Computed values

With optB88-vdW, we obtain for FeGaO3 (space group R32, No. 155) ((11-20) in-plane biaxial strain of +2.4%, no out-of-plane cell relaxation) (remark: not the ground state) a maximum site-projected spin moment of 4.071 μ_B. As measured, unstrained FeGaO3 (Pna21) has an ordered moment of 4.5 μB (for Fe, Fe2 site). With PBE0, we obtain for FeBi2ScO6 (space group R3, No. 146) (under biaxial strain of +3% in the (0001) plane) a maximum site-projected spin moment of 4.198 μ_B. With RPBE+U, we obtain for a 2D sheet of FeAlP2S6 (uniaxial Δa/a0 = +2.4%, with a the shortest lattice vector) a maximum site-projected spin moment of 2.985 μ_B. With vdW-DF, we obtain for Cu2V2O7 (copper pyrovanadate) (space group C2/m, No. 12) (remark: doubtful: it relaxed to a cell whose proportions differ from the given one's by over 8%) a maximum site-projected spin moment of 0.001 μ_B. When Cu2V2O7 (Fdd2) is measured, the ordered moment is 0.84 μB (for Cu, 5 K, neutron powder diffraction). With r²SCAN, we obtain for Ti2NbVO8 (space group Cm) (+2% biaxial strain in the (001) plane) a maximum site-projected spin moment of 1.559 μ_B. Calculations on a sheet of Cu2MnBr6 (+1.5% biaxial strain in its plane) with GGA-PBE yield a maximum site-projected spin moment of 3.380 μ_B, a strain-induced change in total energy of 0.894 meV atom⁻¹ and an average in-plane stress (tensile positive) of 0.266 N/m. With LDA+U, we obtain for CuFeHf2O6 (space group R3) a maximum site-projected spin moment of 4.315 μ_B. With GGA-PBEsol, we obtain for FeCsTe2 (space group C2/c, No. 15) a maximum site-projected spin moment of 3.009 μ_B. With r²SCAN, we obtain for ZnMnO3 (space group R32, No. 155) (under biaxial strain of +3% in the (0001) plane) a maximum site-projected spin moment of 2.458 μ_B. Calculations on MnSbO3 (space group P4mm, No. 99) with rev-vdW-DF2 yield a maximum site-projected spin moment of 3.270 μ_B. With PBE+U, we obtain for CoCsNO4 (space group Pna21, No. 33) a maximum site-projected spin moment of 2.660 μ_B. Calculations on ZrCrAgS4 (space group P2/m, No. 10) (at the lattice parameters of AgCrZrSe4) with GGA-PBEsol yield a maximum site-projected spin moment of 2.914 μ_B. Calculations on Mn2BiSbO6 (space group R3, No. 146) (under biaxial strain of +0.75% in the (0001) plane) with GGA-PBEsol yield a maximum site-projected spin moment of 3.648 μ_B, a strain-induced change in total energy of 1.052 meV atom⁻¹ and an average in-plane stress (σxx + σyy)/2 (tensile > 0) of 2.094 GPa. With LDA, we obtain for NiCl2 (nickel chloride) (space group R-3m, No. 166) (at the lattice parameters of NiBr2) a maximum site-projected spin moment of 1.380 μ_B. As measured, unstrained NiCl2 (R-3m) has an ordered moment of 2.11 μB (for Ni). With GGA-PBE, we obtain for Zn3CrNaSi (space group C2/m, No. 12) a maximum site-projected spin moment of 3.010 μ_B. With GGA-PBE, we obtain for CoMgPCl (space group I-4m2, No. 119) (remark: not the ground state) a maximum site-projected spin moment of 1.760 μ_B. Calculations on Ba3LaMn2O8 (space group Amm2) with r²SCAN yield a maximum site-projected spin moment of 3.420 μ_B. With RPBE, we obtain for CoAl2O4 (space group Fd-3m) (remark: not the ground state) a maximum site-projected spin moment of 2.556 μ_B. In experiments on it, the ordered moment is 2.4 μB (spinel, powder, for Co, 1.6 K, zero-field 59Co NMR with measured hyperfine coupling). Calculations on NaLiFe2F6 (space group Amm2) (+1% uniaxial strain along [100], other dimensions held) with GGA-PBEsol yield a maximum site-projected spin moment of 3.646 μ_B, a strain-induced change in total energy of 0.000 meV atom⁻¹ and a tension-positive uniaxial stress of 0.939 GPa. With GGA-PBE, we obtain for AlFe8V3 (space group P3m1, No. 156) a maximum site-projected spin moment of 1.590 μ_B. With WC, we obtain for Al2FeLa3O9 (space group P4/mmm, No. 123) (remark: doubtful) a maximum site-projected spin moment of 2.119 μ_B. Calculations on a sheet of MoZrTiS6 with HSE yield a maximum site-projected spin moment of 1.803 μ_B. Calculations on Cu3GdP3 (space group P63/mmc, No. 194) with PBE+U yield a maximum site-projected spin moment of 6.890 μ_B. With PBE+U, we obtain for NaMnO2 (sodium manganese dioxide) (space group P-1, No. 2) (under uniaxial strain of -0.5% in the [001] direction) a maximum site-projected spin moment of 3.853 μ_B. In the lab, unstrained NaMnO2 (P-1) shows an ordered moment of 2.92 μB (for Mn, neutron powder diffraction). With r²SCAN, we obtain for MnCsSe2O8 (space group C2, No. 5) a maximum site-projected spin moment of 3.790 μ_B. With PBE0@PBE, we obtain for IrRuNa4O6 (space group C2, No. 5) (6 GPa) a maximum site-projected spin moment of 1.509 μ_B. Calculations on Zn4CdCoO6 (space group R3, No. 146) with LDA yield a maximum site-projected spin moment of 2.457 μ_B. With PBE+U, we obtain for Li14Co2O9 (space group P-3) a maximum site-projected spin moment of 2.590 μ_B. With WC, we obtain for a 2D sheet of NiPO3 (remark: not the ground state) a maximum site-projected spin moment of 1.540 μ_B. Calculations on a sheet of CrCl3 with LDA yield a maximum site-projected spin moment of 2.708 μ_B. Calculations on AgCuCoSn (space group F-43m) (at 2.5 GPa) with WC (remark: doubtful) yield a maximum site-projected spin moment of 0.427 μ_B. Calculations on Ti3MnO4F6 (space group Fm-3m, No. 225) with PBE+U yield a maximum site-projected spin moment of 4.700 μ_B.